Computed values

[r2SCAN+D3(BJ)] Ti₂ZrS₃Se₃ in P3m1, pressure: 2 GPa: density of states within about 0.2 eV of the Fermi level = 0.173 states/eV per atom
[LDA] K₃HCl₂ in P3̄m1: calculated band gap = 3.20 eV
[r2SCAN] NaMgSb in P4/nmm: lattice constant a = 4.644 Å, lattice constant c = 7.622 Å, density = 3.415 g/cm³, mean distance to the nearest neighbour = 2.987 Å, mean distance from Sb to its 9 nearest neighbours = 3.164 Å [lab value: a = 4.653, c = 7.64 Å (diffraction)]
[OFR2] NbAuAl in P6₃/mmc: formation energy = -0.31 eV per atom
[r2SCAN+D3(BJ)-ATM] CsRb₄I₂Cl₃ in Immm: mean electron effective mass = 0.41 electron masses
[r2SCAN] BaO in P42/mnm: volume = 27.0 Å³ per atom
[vdW-DF2] ScAlCO in P6₃mc: volume = 12.2 Å³ per atom [lab value: ScAlCO (R-3m): volume 11.55 Å³/atom (293 K, diffraction)]
[r2SCAN+rVV10] WOBr₃ in C2/m, [100] axis strained uniaxially by +2%: volume = 25.2 Å³ per atom
[r2SCAN] LiIrBi₂O₆ in R3, (112̄0) in-plane biaxial strain of -3.6%: lattice constant c = 13.44 Å, density = 9.815 g/cm³, mean distance to the nearest neighbour = 2.036 Å, shortest distance from O to its first shell of neighbours = 1.956 Å, longest distance from O to its first shell of neighbours = 2.054 Å, strain normal to the (11-20) plane = 2.822 %
[optB88-vdW] In₂CF₂ in P3̄m1: volume = 13.8 Å³ per atom
[MACE-MPA-0+D3(BJ) (machine-learned potential)] Be3Zn2S5 in R3m: formation energy = -0.98 eV per atom
[r2SCAN] Sr₂In₂O₅ in C2/m: lattice constant a = 11.62 Å, lattice constant b = 4.124 Å, lattice constant c = 6.694 Å, density = 6.043 g/cm³, mean distance to the nearest neighbour = 2.223 Å, β of the conventional cell = 123.8 °
[MACE-MPA-0 (machine-learned potential)] Al₂CO in I4̄2d: shear modulus (Hill average) = 84.26 GPa, Young's modulus (Hill average) = 214.0 GPa, energy relative to the P-4m2 structure = 15.98 meV/atom, Poisson's ratio (Hill average) = 0.270
[r2SCAN+rVV10] MnNi7 in Fm-3m: calculated band gap = 0.00 eV
[HSE06] MgAs₄ in P2₁/c: density = 4.600 g/cm³, mean distance to the nearest neighbour = 2.477 Å, lattice constant a = 5.378 Å, lattice constant b = 5.465 Å, lattice constant c = 8.045 Å, β of the conventional cell = 98.36 ° [lab value: MgAs4 (P41212): density 4.62 g/cm³]
[PBEsol] B2 NiAl, [110] axis strained uniaxially by +2%: density of states within about 0.2 eV of the Fermi level = 0.421 states/eV per atom, mean Fermi velocity = 6.916 10⁵ m/s, energy relative to the unstrained cell = 3.708 meV/atom, uniaxial stress, positive in tension = 4.929 GPa